Simulation summary

PtRb2H4 (space group I4/mmm, No. 139) | DFT (PBEsol) | average volume per atom 20.2 A^3/atom
MgMnPt4Au2N2 (space group I4/mmm), on the lattice of MgMnNi4Au2N2 | HSE06 hybrid DFT | total magnetic moment per atom 0.38 Bohr magnetons per atom
chi-Co3W, -1.5% biaxial strain in the (10-10) plane | optB88-vdW | density of states within about 0.2 eV of the Fermi energy 0.737 states/eV per atom | spin polarisation near the Fermi level -8.58 % | largest local spin magnetic moment μ_spin 0.340 μ_B
MgZrSi (space group P-6m2, No. 187) | HSE06 hybrid DFT (remark: without LO-TO splitting) | ω_max(Γ) 457 cm-1
pyroxene-type GaBiO3 | HSE06 hybrid DFT | computed direct gap E_g,dir 3.196 eV
Cr3Si-type PtTi3, -2% biaxial strain in the (111) plane | MEAM (force field) (remark: without LO-TO splitting) | ω_max(Γ) 378 cm-1
MnGa2S4 (space group I-4), -3% biaxial strain in the (001) plane | DFT (PBEsol) | largest local spin magnetic moment μ_spin 4.051 μ_B | ΔE vs. the undeformed cell 6.470 meV per atom | average of the two in-plane principal stresses (tension taken as positive) -1.721 GPa
Rb2SiSe3 (space group P-1) | r2SCAN meta-GGA | E_form -1.15 eV/atom
AlGa3N3P (space group R3m, No. 160) | DFT (PBEsol) | computed direct gap E_g,dir 0.208 eV
Cd3MgSe4 (space group P3m1, No. 156) | HSE06 hybrid DFT | average volume per atom 28.3 A^3/atom
Rh3Hf2Y (space group P4/mmm, No. 123) | r2SCAN+SOC | computed band gap 0.00 eV
Sn2Pd2Sr (space group C2/m, No. 12) | HSEsol | average volume per atom 23.2 A^3/atom
spinel MgIn2O4 (space group Fd-3m) | DFT-LDA | computed band gap 1.90 eV
Re2WTaP4 (space group Fmm2, No. 42) | HSE06 hybrid DFT | computed band gap 0.00 eV
Rh3Nb (space group Pm-3m, No. 221) | MS1 | average volume per atom 14.3 A^3/atom [measured: volume = 14.34 Å³/atom (diffraction)]
Pb2TeBr2 (space group R-3m, No. 166) | DFT-LDA | E_form -0.81 eV/atom
Mo2TaZrGe2 (space group P4mm, No. 99) | DFT (PBEsol) (remark: without LO-TO splitting) | ω_max(Γ) 270 cm-1
SnHf2S2Se4 (space group P3m1, No. 156), +3% biaxial strain in the (0001) plane, other dimensions held | PET-OMAD-S+D3(BJ) (machine-learned potential) (remark: without LO-TO splitting) | ω_max(Γ) 311 cm-1
Zn3MgSTe2Se (space group Pmm2, No. 25) | DD-RSH-CAM | computed band gap 2.42 eV
ZnSnBaSb2 (space group Cmc21, No. 36), at 2 GPa | r2SCAN meta-GGA | unit-cell edge length a 4.724 Å | lattice constant b 17.53 Å | length of lattice vector c 7.287 Å | theoretical density 6.219 g/cm3 | mean NN distance 2.933 Å | minimum first-shell coordination distance d_min of Sn 2.950 Å
CrTiSe2 (space group P-31m, No. 162) | DFT (PBEsol) (remark: doubtful) | total magnetic moment per atom 0.55 Bohr magnetons per atom
Ni3PtSr2 (space group R-3m, No. 166), on the lattice of Sr2PtPd3 | r2SCAN meta-GGA | mean NN distance 2.925 Å | Ni-site bond length averaged over the 6 nearest neighbours 2.774 Å
NiAsS (space group Pmn21, No. 31) | DFT (PBEsol) | average volume per atom 15.2 A^3/atom [measured: NiAsS (P213): volume = 15.34 Å³/atom (diffraction)]
AgYAs (space group P-6m2, No. 187) | r2SCAN meta-GGA | theoretical density 6.999 g/cm3 | mean NN distance 2.732 Å | unit-cell edge length a 4.335 Å | length of lattice vector c 3.961 Å | Ag-site bond length averaged over the 3 nearest neighbours 2.503 Å
InN (space group P-6m2, No. 187) | RPA@PBEsol (remark: doubtful: it includes the strain energy of another functional's geometry) | E_form 0.56 eV/atom [measured: InN (wurtzite, P63mc): formation enthalpy = -17.6 kJ/mol (298 K)]
Mo2Ru (space group Cmme) | HSE06 hybrid DFT | density of states within about 0.2 eV of the Fermi energy 0.665 states/eV per atom
Pt3FeB2 (space group Fmm2, No. 42) | AM05 (remark: doubtful: it includes the strain energy of another functional's geometry) | E_form -0.05 eV/atom
Ca3SbIBr2 (space group P4/mmm, No. 123) | HSE06 hybrid DFT | Debye temperature derived from elastic moduli 235.3 K
Mg2SrF6 (space group P-31m, No. 162) | DFT-LDA | computed direct gap E_g,dir 7.233 eV
Mo2LaSi2C (space group P4/mmm, No. 123) | r2SCAN meta-GGA | C33 294.2 GPa | C44 96.40 GPa | polycrystalline Poisson's ratio ν (Hill average) 0.241 | longitudinal wave velocity of the polycrystalline aggregate 6.883 km s⁻¹ | speed of sound (shear waves, polycrystal) 4.019 km s⁻¹ | Debye temperature derived from elastic moduli 522.3 K
SnBi2SrO6 (space group R3, No. 146) | HSE06 hybrid DFT | computed band gap 4.00 eV
Nb2ZrN3 (space group P4/nmm, No. 129) | r2SCAN meta-GGA | computed band gap 0.00 eV